Calculated properties

compound & space group & case & experiment & functional & remark & calculated direct band gap [eV] \\
\hline
ZrS3 & P21/m & - & smallest direct gap = 2.57 eV (ZrSe3 type, single crystal, E perpendicular to b, optical absorption) & vdW-DF-cx & - & 1.16 \\
TiBr$_{4}$ & No. 205 & - & - & PBEsol & - & 2.75 \\
orthorhombic GeS & Pnma & - & smallest direct gap = 1.6 eV (single crystal, room-temperature absorption) & BEEF-vdW & - & 1.47 \\
Ba$_{3}$MgTa$_{2}$O$_{9}$ & No. 164 & at the r2SCAN geometry & - & G₀W₀@PBE & - & 5.45 \\
stannite Cu2ZnGeSe4 & I-42m & on the r2SCAN structure & Cu2ZnGeSe4 (I-4): band gap = 1.38 eV (powder, diffuse reflectance) & GLLB-SC & - & 0.38 \\
perovskite BaZrS$_{3}$ & - & using the r2SCAN-rVV10 relaxed structure & band gap = 1.88 eV (powder, diffuse reflectance) & QSGW & - & 2.35 \\
RbPSe6 & Pca21 & - & - & BEEF-vdW & - & 1.83 \\
InBr & No. 63 & - & smallest direct gap = 2.33 eV (2 K, polarised reflection) & PBEsol & - & 0.93 \\
Eu2O2(SO4) & C2/c & - & - & r²SCAN0 & - & 4.42 \\
Sr$_{2}$Si$_{5}$N$_{8}$ & No. 31 & at the r2SCAN geometry & optical gap = 4.4 eV (approximate, reflection spectrum) & evGW0 & - & 5.28 \\
SmScO3 & Pnma & - & SmScO3 (Pnma): optical gap = 5.55 eV (from extrapolating the direct absorption edge, at an unstated temperature, by spectroscopic ellipsometry, on a film) & B3LYP & 4f levels left out & 6.45 \\
KY(TeO$_{3}$)$_{2}$ & No. 62 & at the r2SCAN geometry & - & G₀W₀@r²SCAN & - & 5.30 \\